Simulation summary

rev-vdW-DF2 predicts that ScGe2InTe5 [P3m1] has a volume of 29.0 Å³ per atom.
rev-vdW-DF2 predicts that TiReTe4 [P-6m2] has a volume of 26.3 Å³ per atom.
DFT-PBE gives LaYSc2O6 [P3m1] (remark: doubtful) a hole mass (harmonic mean over directions) of 1.264 m_e.
optB88-vdW predicts that hafnium orthosilicate [I4_1/amd] (remark: doubtful) has a mean electron mass of 3.40 electron masses.
DFT (LDA) predicts that GaAl2AsSb2 [P3m1] has a theoretical band gap of 0.48 eV.
DFT-r2SCAN gives FeSb2 [Pnnm] (remark: doubtful: so small a gap may close between the k-points) a theoretical band gap of 0.05 eV. In experiments on FeSb2 (Pnnm), the band gap is 0.03 eV (marcasite, orthorhombic Pnnm, single crystal, four-probe resistivity).
DFT-r2SCAN gives HfSi2CGe2 [P3m1] a density of states within about 0.2 eV of the Fermi level of 0.367 states/eV per atom.
HSE06@PBE gives MgCdZn2S4 [Pm] a theoretical smallest direct gap of 2.933 eV.
DFT-PBE predicts that SiSn [Pm-3m] has an energy of formation of 0.48 eV per atom.
DFT-PBE predicts that NbTaC [P3m1] has an elastic Debye temperature of 461.5 K.
HSE06@PBE gives MgCdZnTe3 [P3m1] a theoretical smallest direct gap of 1.686 eV.
WC predicts that AlNbC2 [P63mc] has a theoretical smallest direct gap of 1.105 eV.
PET-OMat-S (machine-learned potential) gives La3ScBr3 [Pm-3m] a bulk modulus of 34 GPa.
DFT-HSE06 gives 3C-SiC [F-43m] a theoretical smallest direct gap of 5.729 eV. Experimentally, it has a smallest direct gap of 6.0 eV (3C, 298 K).
HSE06@PBE predicts that ZrSi3O8 [R3m] (at a pressure of 0.5 GPa) has a theoretical band gap of 6.14 eV.
DFT-PBE predicts that face-centered cubic platinum has an elastic constant C44 of 64.29 GPa, a Poisson's ratio (Hill average) of 0.398, a longitudinal speed of sound in a polycrystal of 3.965 km/s, a transverse speed of sound in a polycrystal of 1.632 km/s and an elastic Debye temperature of 220.2 K. Measurements on it find a C44 of 77 GPa (extrapolated to 0 K), a Poisson's ratio of 0.38 (polycrystal, 295 K), a longitudinal speed of sound of 3.96 km/s (298 K), a transverse speed of sound of 1690 m/s (fcc) and a Debye temperature of 240 K (fcc).